DFT results

The (100) surface of ZrNi2Al5 (I4/mmm) (4.0 Å film) was studied in EAM (force field), where its γ_surf equals 1.20 J/m².
Boron at the carbon position (B_C) (site 7 of 7) in Hf2Ta4NbC7 (I4mm) (14.3% B doping) was studied in vdW-DF-cx, where its DOS within ~0.4 eV of EF equals 0.299 states/eV per atom.
Hf substituting for Zr (site 1 of 2) in Zr2Ti3NbN6 (P3m1) (1 in 8) was studied in r²SCAN-L, where its DOS within ~0.4 eV of EF equals 0.414 states/eV per atom.
Gallium at the indium position (Ga_In) (site 2 of 2) in InBP2 (R3m) (on 1 of 8 sublattice sites) was studied in r²SCAN+SOC, where its DOS within ~0.4 eV of EF equals 0.053 states/eV per atom.
Within DFT-PBEsol, CoPdNi4(11-20) surface (P3m1) (3.8 Å slab) is found to have a mean NN distance of 2.343 Å, a film thickness measured between the outermost atomic centers of 2.792 Å and a shortest interatomic distance of 2.193 Å.
Within DFT (LDA), a sheet of ZrPtSSe3 (Pm) (3 layers) (remark: doubtful) is found to have an IP of 5.43 eV.
Within PBEsol+SOC, the (110) surface of CoNiCu3Al5 (P4mm) (6.2 Å film) (remark: doubtful) is found to have a DOS within ~0.2 eV of EF of 0.423 states/eV per atom.
D019 Fe3Ge (P63/mmc) was studied in DFT-r2SCAN, where its cell length a equals 5.169 Å and its unit-cell parameter c equals 4.231 Å. Experiment gives it a = 5.19, c = 4.22 Å (hexagonal D0_19 (ε)).
A neutral tellurium vacancy (V_Te) in AgBiTe2 (R-3m) (28-atom host supercell) was studied in DFT-PBEsol, where its theoretical highest occupied to lowest unoccupied eigenvalue gap equals 0.057 eV.
Within DFT (LDA), Cs2OsCl6(111) surface (Fm-3m) (11.7 Å slab) is found to have a work function of 5.10 eV.
tetragonal scheelite BiVO4 (I41/a) was studied in PET-MAD-S 1.6 (machine-learned potential), where its mean atomic volume equals 12.7 Å³ per atom. Measurements on BiVO4 (Pbcn) find a volume of 13.44 Å³/atom (diffraction).
Within DFT-HSE06, the (11-20) surface of MgSnF6 (R-3) (5.3 Å film) (remark: doubtful: the cells may differ in a second way, such as a distortion that only some of them made, so their differences needn't come from the stated change) is found to have a theoretical minimum direct band gap of 7.597 eV.